Calculations on hexagonal PbCoGeO₄ in P6₃ with r²SCAN+U (remark: the magnetic order is undecided) yield a largest site-resolved magnetic moment of 2.50 μB, a saturation magnetization of 0.00 T and an energy advantage of parallel spin alignment over the best alternative arrangement of -1 meV per magnetic atom.

Calculations on Sr2AlRhO6 in Cm with r2SCAN (remark: the magnetic order is undecided) yield a largest site-resolved magnetic moment of 0.91 μB, a saturation magnetization of 0.00 T, a spin polarization ratio at the Fermi energy (absolute value) of 0.00 % and an energy advantage of parallel spin alignment over the best alternative arrangement of -1 meV per magnetic atom.

Calculations on tetragonal Fe₅SiB₂ in I4/mcm with r2SCAN yield a largest site-resolved magnetic moment of 2.57 μB, a saturation magnetization of 1.66 T, a spin polarization ratio at the Fermi energy (absolute value) of 38 % and an energy advantage of parallel spin alignment over the best alternative arrangement of 32 meV per magnetic atom. Experiment gives it a saturation moment per atom of 1.169 μB (tetragonal Cr5B3-type, powder, 10 K, M(H) magnetisation).

With r²SCAN+U, we obtain for orthorhombic VF₂ in Pnma (remark: the magnetic order is undecided) a largest site-resolved magnetic moment of 2.27 μB, a saturation magnetization of 0.00 T and an energy advantage of parallel spin alignment over the best alternative arrangement of -6 meV per magnetic atom.

Calculations on tetragonal Fe₂Pd in P4/nmm with r2SCAN (remark: the magnetic order is undecided) yield a largest site-resolved magnetic moment of 3.16 μB, a saturation magnetization of 0.00 T, a spin polarization ratio at the Fermi energy (absolute value) of 0.00 % and an energy advantage of parallel spin alignment over the best alternative arrangement of -2 meV per magnetic atom.

Calculations on tetragonal MnFeO₂ in I-42d with r²SCAN+U (remark: the magnetic order is undecided) yield a largest site-resolved magnetic moment of 4.00 μB, a saturation magnetization of 0.23 T and an energy advantage of parallel spin alignment over the best alternative arrangement of -169 meV per magnetic atom.

Calculations on MnCo4In11 in P2/m with r2SCAN (remark: the magnetic order is undecided) yield a largest site-resolved magnetic moment of 4.08 μB, a saturation magnetization of 0.22 T, a spin polarization ratio at the Fermi energy (absolute value) of 35 % and an energy advantage of parallel spin alignment over the best alternative arrangement of 0.0 meV per magnetic atom.

Calculations on orthorhombic Cu₂ZnPtO₄ in Cmmm with r²SCANh yield a largest site-resolved magnetic moment of 0.66 μB, a saturation magnetization of 0.00 T and an energy advantage of parallel spin alignment over the best alternative arrangement of -8 meV per magnetic atom.